Calculated properties

* Sc₄C₂F (R3̄m, No. 166), (112̄0) face, slab thickness = 6.6 Å: HISS work function 3.1 eV
* SrCa4Mg, (110) film, about 8 Å thick (on the ordered crystal's own axes), with Cd for the outermost Ca: AM05 work function 2.3 eV
* Al₂ZnBa₂ (Immm, No. 71), (010) face, slab thickness = 13.7 Å: HSE06 work function 3.1 eV
* NiTi₂ (I4/mcm, No. 140), (100) face, slab thickness = 11.9 Å: HSE06 work function 3.2 eV
* FeSi2 (P4/mmm), (101) surface, 4.8 Å film: GGA-PBEsol work function 4.6 eV; vs observed: FeSi2 (Cmce): work function = 4.7 eV (film, ultraviolet photoelectron spectroscopy)
* Ta2BSe2, sheet: r2SCAN+D3(BJ)-ATM work function 5.3 eV
* AgZrHf (P4/mmm, No. 123), (110) face, slab thickness = 4.5 Å: GGA-PBEsol work function 4.0 eV
* Ti2Te2P (R-3m), sheet, 2 layers: r2SCAN+rVV10 work function 5.1 eV
* ZnIr₃ (I4/mmm, No. 139), (100) face, slab thickness = 7.6 Å: r²SCAN work function 5.3 eV
* Sc2SnO2 (I4/mmm), (100) surface, 5.3 Å film: rVV10 work function 3.8 eV
* GaPtCa (P6̄m2, No. 187), (112̄0) face, slab thickness = 8.6 Å: HISS work function 3.7 eV
* Ga₅NiSc₆ (Cmmm, No. 65), (010) face, slab thickness = 20.8 Å: HSE06 (remark: doubtful: the result may have an error that comes from the set-up or the analysis) work function 3.9 eV
* HfPtSi2 (Pmn21), (010) surface, 17.1 Å film: GGA-PBEsol work function 3.8 eV
* MgScPtAu (F-43m), (110) surface, 9.2 Å film: r²SCAN work function 3.9 eV
* Mo₂SiGe₃ (Cm, No. 8), (010) face, slab thickness = 6.5 Å: GGA-PBEsol work function 4.7 eV
* Zr3TiN4 (I4/mmm), (100) surface, 11.2 Å film: r2SCAN+SOC work function 2.2 eV
* FeSc₆Se₂ (P6̄2m, No. 189), (101̄0) face, slab thickness = 19.0 Å: HSE06 work function 3.0 eV
* Al₃RhIr₂Hf₃ (P6̄2m, No. 189), (101̄0) face, slab thickness = 18.6 Å: LDA work function 4.0 eV
* La₃As₂S (P3̄m1, No. 164), (112̄0) face, slab thickness = 12.8 Å: r2SCAN+SOC work function 2.7 eV
* Bi₂Ti₆N, thin film exposing the (0001) face, ~14 Å thick, indexed on the ordered crystal's axes, outermost Bi replaced by As: r²SCAN (remark: doubtful) work function 3.9 eV
* Ta2RuCoSi2 (R-3m), (11-20) surface, 7.8 Å film: LDA work function 4.7 eV
* Sc₃As₂ (Pnma, No. 62), (010) face, slab thickness = 3.9 Å: HSE06 work function 3.5 eV
* Au₃Pt (P6̄m2, No. 187), (112̄0) face, slab thickness = 7.0 Å: LDA work function 5.4 eV
* TaSn₂TiS₈ (P2/m, No. 10), 2D slab, 3L: rev-vdW-DF2 (remark: doubtful) work function 5.9 eV
* V₂Ti, thin film exposing the (101̄0) face, roughly 13 Å in thickness, outermost V sites occupied by Zn: HSE06 work function 4.0 eV
* Au₂Nb (P6/mmm, No. 191), (101̄0) face, slab thickness = 8.0 Å: HSEsol+SOC work function 5.4 eV
* Al₃RhSc₃Si₂ (P6̄2m, No. 189), (101̄0) face, slab thickness = 11.4 Å: HSE06 work function 3.4 eV
* Au₂Y (I4/mmm, No. 139), (001) face, slab thickness = 13.4 Å: r2SCAN+SOC work function 4.8 eV
* Zn₃PtBa (Cmc2₁, No. 36), (010) face, slab thickness = 12.0 Å: vdW-DF-C09 work function 1.7 eV
* Zr₆N₅ (C2/m, No. 12), (110) face, slab thickness = 13.9 Å: TASK work function 2.8 eV
* Rh₂BaGe₂ (I4/mmm, No. 139), (101) face, slab thickness = 3.9 Å: HSE06 work function 4.3 eV
* Al₂Mo₄WTa (R3̄m, No. 166), (112̄0) face, slab thickness = 6.6 Å: HSE06 work function 4.7 eV